First-principles data

| formula | space group | case | method | remark | result | measured |
|---|---|---|---|---|---|---|
| La2Si2O7 | C2/m | - | HSE06 hybrid DFT | - | effective mass of electrons 0.58 mₑ | - |
| MoAg2 | Immm | - | DFT-LDA | - | N(E) within ~0.2 eV of EF 1.191 states/eV per atom; avg. Fermi velocity vF 2.868 10⁵ m/s; spin polarization ratio near the Fermi energy 21.62 % | - |
| C8H18N2Te4 | C2/m | -0.75% biaxial strain in the (100) plane | r2SCAN+D3(BJ) | - | V/N 14 Å3/atom | - |
| C12H12Br2Cl2AgN2 | P-1 | - | HSE06+D3(BJ) | doubtful: the cells may be in different spin or electronic states, so their differences needn't come from the stated change | computed band-gap energy 0.0 eV | - |
| W6Ni7 | R-3m | +0.5% biaxial strain in the (0001) plane | MEAM (force field) | - | V/N 13 Å3/atom | - |
| Na3LuCl6 | R3 | - | HLE17 | - | effective mass of electrons 2.64 mₑ | - |
| Si2HCl5 | P21/c | external pressure of 0.5 GPa | HSE06+D3(BJ) | - | computed min. direct gap 6.008 eV; harmonic mean of the directional hole effective masses 2.606 mₑ | - |
| KV2S2O | P4/mmm | - | r2SCAN+SOC | - | computed band-gap energy 0.0 eV | - |
| MgGeIn2Sb2O8 | Cm | - | DFT (PBEsol) | - | V/N 15 Å3/atom | - |
| PtNi3Ge2 | P4mm | - | PET-OMat-S (machine-learned potential) | - | V/N 13 Å3/atom | - |
| In7GaP2As6 | Pmm2 | +1% (001) biaxial strain | r2SCAN meta-GGA | - | V/N 27 Å3/atom | - |
| C4H5N3Se | P-1 | external pressure of 4.5 GPa | HISS | - | computed min. direct gap 4.546 eV | - |
| Ba7GaBi2O2 | I4/mmm | - | DFT (PBEsol) | - | N(E) within ~0.4 eV of EF 0.480 states/eV per atom | - |
| Ba2MgBi2 | Cmc21 | uniaxial strain ε = -1.6% along [010] | r2SCAN meta-GGA | - | harmonic mean of the directional hole effective masses 0.267 mₑ; total energy per atom referenced to zero strain 1.208 meV atom⁻¹; stress along the uniaxial loading direction (positive for tension) -0.548 GPa | - |
| C4H6O2Te2 | P-1 | - | HSE06+D3 | - | computed min. direct gap 2.023 eV; harmonic mean of the directional hole effective masses 1.518 mₑ | - |
| Fe3Ir4 | I4/mmm | - | MACE-MPA-0 (machine-learned potential) | - | Hill shear modulus 114.9 GPa; E_Hill 293.5 GPa; elastic stiffness constant C11 463.2 GPa; elastic stiffness constant C12 76.82 GPa; elastic stiffness constant C13 183.5 GPa; elastic stiffness constant C33 226.2 GPa | - |
| Cu2SnTe3 | Imm2 | +1.5% (010) biaxial strain | HISS | - | total energy per atom referenced to zero strain 4.056 meV atom⁻¹; mean biaxial stress (tension positive) 1.474 GPa | - |
| LaSnSbO6 | P-31m | - | HSE12 | doubtful: it includes the strain energy of another functional's geometry | ΔE vs. P312 order 42.26 meV atom⁻¹ | - |
| Ge4Sb2S7 | R-3m | - | rev-vdW-DF2 | - | V/N 22 Å3/atom | - |
| LaFeO3 | P4mm | - | r2SCAN0 | - | largest local magnetic moment (spin contribution) 4.159 μB; median ħω of optical transitions 10.38 eV | LaFeO3 (orthorhombic perovskite, Pnma): ordered moment = 4.6 μB (for Fe) |
| Pd4Ag2Hg | Immm | - | DFT (PBEsol) | - | N(E) within ~0.2 eV of EF 0.674 states/eV per atom | - |
| PtPdLiGa | P4mm | - | PET-OMAD-S (machine-learned potential) | - | enthalpy of formation -0.6 eV atom⁻¹ | - |
| BaSrZrTiO6 | F-43m | +4.5% uniaxial strain along [001] | r2SCAN meta-GGA | - | V/N 14 Å3/atom | - |
| Al2Se3S2 | Cm | keeping the In2Se3S2 lattice | rev-vdW-DF2 | doubtful | harmonic mean of the directional hole effective masses 1.186 mₑ | - |
| TiRh | P4/mmm | - | HSE06 hybrid DFT | - | Debye temperature from elastic wave velocities 344.2 K | TiRh (phase not stated): Debye temperature = 383 K (calorimetric) |
| CoNi6Sb | P4/mmm | +1% (110) biaxial strain | AM05 | - | computed band-gap energy 0.0 eV | - |
| ZrVMo2N4 | P3m1 | - | r2SCAN meta-GGA | - | computed band-gap energy 0.0 eV | - |
| TiNiCo2 | P4/mmm | - | AM05 | - | N(E) within ~0.2 eV of EF 0.924 states/eV per atom; avg. Fermi velocity vF 2.355 10⁵ m/s; spin polarization ratio near the Fermi energy -57.50 %; largest local magnetic moment (spin contribution) 0.917 μB | - |
| Sc2S2Te | Immm | -1.5% biaxial strain in the (001) plane | GLLB-SC | - | harmonic mean of the directional hole effective masses 0.318 mₑ | - |
| CaTiIrAl | P4/nmm | -1% (110) biaxial strain | SCAN+rVV10 | - | V/N 17 Å3/atom | - |
| CdHgZn2Te4 | Cm | -1% biaxial strain in the (001) plane | DFT (PBEsol) | - | V/N 31 Å3/atom | - |
| GeS2 | P42/nmc | at 2 GPa | PBEsol+D3(BJ) | - | harmonic mean of the directional hole effective masses 1.097 mₑ | - |